First-principles data

r2SCAN+rVV10 predicts that the (110) surface of Ba2V2O7 (C2/m) (18.5 Å film) has a calculated smallest direct gap of 3.711 eV. In the lab, bulk Ba2V2O7 (P-1) shows a band gap of 3.09 eV (powder, UV-visible absorption edge).
PBEsol predicts that a Pt dopant on a Sn site (Pt_Sn) in zeta′-SnAu₅ (25% Pt) (remark: doubtful) has a density of states within about 0.4 eV of the Fermi level of 0.364 states/eV per atom.
HSE06 gives the (112̄0) facet of PbCdEu (P6₃mc) (7.5 Å film) a work function of 3.8 eV.
r2SCAN gives PbSn₃Ba₂Te₆ (Cm) a hole mass (harmonic mean over directions) of 0.251 m_e and an energy of mixing from BaPb2Te3 and BaSn2Te3 in the P-3m1 structure of 0.970 meV/atom.
PET-OMat-S (machine-learned potential) gives a vanadium dopant on a Ta site in 1T-TaS₂ (1 in 9) (remark: doubtful: it includes the strain energy of another functional's geometry) a substitution energy of 0.3 eV.
PBEsol gives a Cu dopant on a Ni site (Cu_Ni) in Ga₂NiPtSr (Cmme) (1 in 6) a density of states within about 0.4 eV of the Fermi level of 0.513 states/eV per atom.
r2SCAN predicts that the (110) surface of ZrRuFeSn (F-43m) (4.4 Å film) has a mean distance to the nearest neighbour of 2.580 Å, a distance between the film's outermost nuclei of 2.682 Å and a shortest distance between two atoms of 2.534 Å.
PBEsol gives a neutral Al interstitial in Fe2CoAl4 (I4/mmm) (28-atom cell) (remark: doubtful: the average over energy may be far from the value at the Fermi level itself, and can even change the other way) a density of states within about 0.4 eV of the Fermi level of 0.672 states/eV per atom.
MVS predicts that a slab cut parallel to the (001) plane of ordered Sc₀.₆Ga₀.₄N (about 8 Å thick ({110} on the underlying cubic axes), with P for the outermost N) has a density of states within about 0.2 eV of the Fermi level of 0.204 states/eV per atom.
HISS gives the (10-10) surface of TaAl (P63/mmc) (12.6 Å film) a density of states within about 0.2 eV of the Fermi level of 0.335 states/eV per atom.
r2SCAN-L gives Al₉Ir₂Ca (P6/mmm) (remark: doubtful: it includes the strain energy of another functional's geometry) an energy of formation of -0.5 eV/atom.
HSE06 predicts that a Sc dopant on a Lu site (Sc_Lu) in VLuO₄ (C2/c) (1 in 4) has a calculated widest gap near the Fermi level of 4.070 eV and a calculated gap between filled and empty levels of 4.070 eV. In the lab, undoped VLuO4 (I41/amd) shows a band gap of 3.79 eV (normal-incidence reflectance maximum).
PBEsol gives ordered YSe₁.₅S₀.₅ (P1) a shear modulus (Hill average) of 23.31 GPa, a Young's modulus (Hill average) of 62.70 GPa, an energy of mixing from YS2 and YSe2 in the C2/m structure of 18.49 meV/atom, a Poisson's ratio (Hill average) of 0.345, a longitudinal speed of sound in a polycrystal of 4.438 km/s and a transverse speed of sound in a polycrystal of 2.159 km/s.
AM05 predicts that the (001) facet of Ni₂Co₅ (C2/m) (10.8 Å film) has a density of states within about 0.2 eV of the Fermi level of 1.137 states/eV per atom, a spin polarisation near the Fermi level of -71.79 % and a largest spin moment on one atom of 1.970 μB.
r2SCAN gives Ge2Sn2SeSTe2 (Pm) (remark: doubtful: it includes the strain energy of another functional's geometry) an energy of mixing from GeSnSTe and GeSnSeTe in the R3m structure of 0.413 meV/atom.
r2SCAN predicts that an Ag dopant on a Mn site (Ag_Mn) in B2 PdMn (Pm3̄m) (12.5% Ag) (remark: not the ground state) has a lattice constant a of 3.118 Å, a mean distance from the doped site to its 8 nearest neighbours of 2.747 Å and a change in volume per atom of 0.818 %.
r2SCAN predicts that CoPdSb2 (P-3m1) has a volume of 18 Å³/atom.
MACE-MPA-0 (machine-learned potential) gives NiNbSi₂ (P4/nmm) a shear modulus (Hill average) of 101.4 GPa, a Young's modulus (Hill average) of 254.9 GPa, an elastic constant C11 of 286.6 GPa, an elastic constant C12 of 162.4 GPa, an elastic constant C13 of 117.5 GPa and an elastic constant C33 of 231.6 GPa.
r2SCAN gives a neutral N-site vacancy (V_N) in Ga₅N₂As₃ (C2) (30-atom cell) a mean outward shift of the defect site's first shell of neighbours of -0.042 Å and a largest shift of a host atom of 0.374 Å.
PBEsol gives Sr4Zn2Sb3P (Cm) an energy of formation of -0.8 eV/atom.
rev-vdW-DF2 gives a 2D sheet of SiSb₂Te₄ (R3̄m) (1 layer) a mean electron mass of 0.09 m_e.
r2SCAN+D3(BJ) gives Ga₃Zn₄Sr₂Ge (C222) a density of states within about 0.4 eV of the Fermi level of 0.329 states/eV per atom.
LDA predicts that the (100) facet of VNbTi₂O₈ (Imm2) (9.8 Å film) has a net moment of 0.2 μB/atom.
PBEsol predicts that InAg₂Sr₂ (P4/mbm) has a volume of 28 Å³/atom.